ordered Ta0.5Nb0.5C (space group No. 12), (100) slab, film thickness 15.9 Å by GGA-PBE -> work function 3.93 eV
Cd6Zn4S6Te3Se (space group P1) by GGA-PBE -> computed band gap 1.04 eV
Al2NiRu, (110)-cut slab, thickness ~10 Å, Co replacing the outermost Al atoms by r²SCAN -> density of states within about 0.2 eV of the Fermi level 0.588 states/eV per atom, spin polarisation near the Fermi level -44.54 %, largest spin moment on one atom 2.174 μB
ordered SnSe0.5Te0.5 (space group No. 166), (11-20) slab, film thickness 8.6 Å by GGA-PBEsol -> electron affinity 4.03 eV
IIn (space group No. 63), (010) slab, film thickness 6.2 Å by LDA -> computed band gap 1.78 eV
Co4FePd (space group No. 8) by GGA-PBEsol (remark: doubtful) -> density of states within about 0.4 eV of the Fermi level 1.007 states/eV per atom
CdO6Zn5 (space group No. 146), neutral oxygen vacancy (site 3 of 4), supercell size: 24 atoms, reference: pure elements by MACE-MPA-0 (machine-learned potential) -> defect formation energy 4.42 eV
KBi2 (space group Fd-3m) by optB86b-vdW (remark: doubtful: the k-mesh, or the interpolation on it, may be too coarse) -> density of states within about 0.4 eV of the Fermi level 0.279 states/eV per atom
BP, free-standing 2D crystal by r²SCAN -> electron affinity 4.18 eV
HfZrS3Se (space group P3m1), neutral Hf vacancy (next to 6 S), 36-atom cell by LDA -> computed widest gap near the Fermi level 0.303 eV, computed gap between filled and empty levels 0.303 eV
Zr2TiN3 (space group P-3m1), (10-10) surface, 5.5 Å film by GGA-PBE (remark: doubtful: it includes the strain energy of another functional's geometry) -> surface energy 2.56 J/m2
chalcopyrite CuGaS2 (space group No. 122), (110) slab, film thickness 7.6 Å by LDA -> ionization energy 5.43 eV
EuIn2As2 (space group P63/mmc), neutral As interstitial, 30-atom cell, from the pure elements by PET-OMat-S (machine-learned potential) -> defect formation energy 1.80 eV
C2Mg (space group No. 139) by GGA-PBE -> volume 12.5 Å³/atom
SnTi2Zn (space group No. 47), (110) slab, film thickness 9.5 Å by GGA-PBEsol -> work function 4.28 eV
K3NbO9Ta2 (space group No. 123), chlorine-for-oxygen substitution (site 2 of 4), 1/36 substitution by GGA-PBEsol -> lattice constant a 3.978 Å, lattice constant c 12.24 Å, mean distance from the doped site to its 2 nearest neighbours 2.400 Å, change in volume per atom 1.905 %
ordered Al0.5Ga1.5O3 (space group No. 146) by HSE06@PBE -> computed band gap 4.67 eV; vs observed: Al0.5Ga1.5O3 (alloy, monoclinic beta, C2/m): band gap 5.15 eV (film, XPS energy loss onset)
BN (space group P-6m2) by LDA -> energy of formation -1.71 eV/atom; vs observed: BN (phase not stated): formation enthalpy -252 kJ/mol, or -1.31 eV/atom (298 K)
delta-AuSn (space group No. 194), antimony-for-tin substitution, 1/16 substitution by GGA-PBE -> density of states within about 0.4 eV of the Fermi level 0.355 states/eV per atom
ordered Cd0.2Mg0.7Zn0.1Te (space group No. 6) by LDA -> hole mass (harmonic mean over directions) 0.320 m_e
PtSeTe (space group P3m1), sheet, 1 layer by rev-vdW-DF2 (remark: doubtful) -> ionization energy 5.78 eV
tetragonal O3PbTi by GGA-PBEsol -> lattice constant a 3.860 Å, lattice constant c 4.264 Å; vs observed: a = 3.905, c = 4.152 Å (tetragonal, 298 K)
Al3CoRu2 (space group No. 65) by GGA-PBEsol -> energy of formation -0.62 eV/atom
ordered Ti0.5Zr0.5N (space group No. 123), neutral oxygen interstitial defect, supercell size: 32 atoms, reference: pure elements by GGA-PBEsol -> defect formation energy -0.04 eV